Simulation summary

YLuO3 (#156) was studied in DFT (PBE), where its elastic constant C13 equals 99.20 GPa, its elastic constant C33 equals 182.7 GPa, its elastic constant C44 equals 79.21 GPa, its isotropic Poisson ratio (VRH) equals 0.372, its aggregate compressional wave velocity VP equals 5.136 km s⁻¹ and its S-wave velocity of the polycrystalline material equals 2.320 km s⁻¹. Within DFT (PBE), Bi2Co2BaO (#123) (-2.25% biaxial strain in the (001) plane, other dimensions held) is found to have a magnetic moment of 0.53 Bohr magnetons per atom. Within PW91, Cd2TiSiO6 (Fm-3m) is found to have an average electron effective mass of 0.20 m_e. ordered W0.5Mo0.5O3 (#11) (+2% biaxial strain in the (001) plane) was studied in DFT-LDA, where its E_strain equals 9.594 meV atom⁻¹ and its mean in-plane stress σ∥ (positive = tensile) equals 5.649 GPa. Within r²SCAN+D3(BJ)-ATM, MgTe (#225) (started as P3221) is found to have a K0 of 52 GPa. Within PET-OMat-S (machine-learned potential), Cr3Si-type PtTi3 (+3% uniaxial strain along [111], other dimensions held) is found to have an E_strain of 9.626 meV atom⁻¹ and a uniaxial normal stress (compression negative) of 6.343 GPa. Within DFT (PBE), MgGeN2 (#156) (remark: doubtful: the gap is so narrow that the bands may be crossed or inverted) is found to have a calculated Eg^dir of 0.098 eV. When MgGeN2 (Pna21) is measured, the band gap is 4.28 eV (film, optical transmittance). Within DFT (PBEsol), Al2GaInO6 (#146) (+2.4% uniaxial strain along [0001]) is found to have an average volume per atom of 9.9 A^3/atom.